First-principles data

GW (G0W0 from PBEsol) predicts that ordered Sr2Mg0.5Zn0.5Sb2 (space group Cm) (ε_biax = +1.5% in the (001) plane, all other strains zero) has a theoretical VBM–CBM gap of 1.18 eV.
CHGNet 0.3.0 (machine-learned potential) gives tetragonal BaO3Ti (space group P4mm) (under uniaxial strain of -2.4% in the [110] direction) an average volume per atom of 13.4 Å^3/atom. In experiments on unstrained BaO3Ti (P4mm), the volume is 12.86 Å³/atom (diffraction).
LDA gives BaCdP2Sr (space group Cmc21) (at the lattice parameters of BaSrZnP2) an electron effective mass m* of 0.33 m_0.
RS-DDH gives zinc-blende BeS (ε_biax = +2% in the (001) plane, all other strains zero) a theoretical VBM–CBM gap of 4.30 eV. When unstrained BeS (F-43m) is measured, the band gap is 5.5 eV.
r²SCAN gives Ag5F4I (space group I4/m) (+2.25% biaxial strain in the (001) plane) a theoretical direct gap Eg,dir of 1.094 eV.
GGA-PBEsol gives Pt (-3.6% strain along [001], no Poisson relaxation) a D(E) averaged from about 0.2 eV below to about 0.2 eV above EF of 1.712 states/eV per atom, an average electron speed at the Fermi level of 4.429 10⁵ m/s, an E_strained − E_unstrained of 22.59 meV per atom and a stress along the uniaxial loading direction (positive for tension) of -14.23 GPa.
AM05 predicts that AlBa4Mg3 (space group P4/mmm) has an average volume per atom of 37.9 Å^3/atom.
GGA-PBEsol predicts that ordered Cd0.2Zn0.8S0.4Se0.6 (space group Imm2) ((100)-plane biaxial strain: -2%) has a theoretical direct gap Eg,dir of 1.229 eV.
r2SCAN+D3(BJ) gives Ca4Cu5Sn2Zn (space group Amm2) (remark: doubtful: it includes the strain energy of another functional's geometry) a formation energy of -0.30 eV/atom.
optPBE-vdW gives K3AsP2 (space group C2/c) (+1.6% uniaxial strain along [100]) (remark: doubtful) an electron effective mass m* of 1.63 m_0.
optB88-vdW gives AsBa2F2Hg2Sb (space group P4mm) (remark: doubtful: it includes the strain energy of another functional's geometry) a formation energy of -1.97 eV/atom.
GGA-PBEsol predicts that Ca2GeO6Ti (space group I4/m) has a formation energy of -2.80 eV/atom.
PET-OMat-S (machine-learned potential) gives Cu3Hf8Ni (space group P4/mmm) an elastic constant C44 of 65.06 GPa, a Poisson's ratio (Hill) of 0.315, a speed of sound (longitudinal, polycrystalline) of 3.872 km/s, a polycrystalline transverse sound velocity of 2.013 km/s and a θD from the mean sound velocity of 253.4 K.
r²SCAN predicts that AlAsGa2Sb2 (space group C2221) has a theoretical VBM–CBM gap of 0.79 eV.
r2SCAN+rVV10 predicts that ordered TiSe1.5Te0.5 (space group P-6m2) has a formation energy of -1.04 eV/atom.
GLLB-SC gives BrNa (space group P63/mmc) (at 3 gigapascals) a theoretical VBM–CBM gap of 7.89 eV. Experimentally, BrNa (Fm-3m) at ambient pressure has a band gap of 7.1 eV.
rSCAN gives Hf2WPt (space group P4/mmm) an average volume per atom of 18.0 Å^3/atom.
GGA-PBEsol predicts that Fe2Rh3Pt2Ni (space group Pmm2) has a net magnetization of 0.72 μB/atom.
G0W0+BSE predicts that HgF (space group I4/mmm) (at 1.5 GPa) has a BSE refractive index at 589 nm of 2.240.
r²SCAN gives MgO8SiZn5 (space group Immm) (at the lattice parameters of Zn5CdSiO8) an energy at which optical absorption first reaches 10 per micrometre of 4.007 eV, a reflectance at 589 nm of 11.34 %, a real part of the complex refractive index at 589 nm of 2.016, an imaginary refractive index (589 nm) of 0.000, a real part of the complex refractive index at 193 nm of 1.989 and an imaginary refractive index (193 nm) of 0.707.
SevenNet-0 (machine-learned potential) predicts that Fe6HfIr (space group P4/mmm) (remark: doubtful: it relaxed to a cell whose proportions differ from the given one's by over 8%) has an elastic constant C44 of 66.06 GPa, a Poisson's ratio (Hill) of 0.431, a speed of sound (longitudinal, polycrystalline) of 4.584 km/s, a polycrystalline transverse sound velocity of 1.591 km/s and a θD from the mean sound velocity of 229.1 K.
optB88-vdW gives Al3Se4 (space group R-3m) (at the lattice parameters of In3Se4) a D(E) averaged from about 0.2 eV below to about 0.2 eV above EF of 0.194 states/eV per atom.
r²SCAN predicts that C4MoV3 (space group P4/mmm) has an incompressibility of 326 GPa.
PET-OMAD-S (machine-learned potential) predicts that Sb4Se3 (space group R-3m) has an elastic constant C44 of 27.06 GPa, a Poisson's ratio (Hill) of 0.309, a speed of sound (longitudinal, polycrystalline) of 3.126 km/s, a polycrystalline transverse sound velocity of 1.643 km/s and a θD from the mean sound velocity of 181.7 K.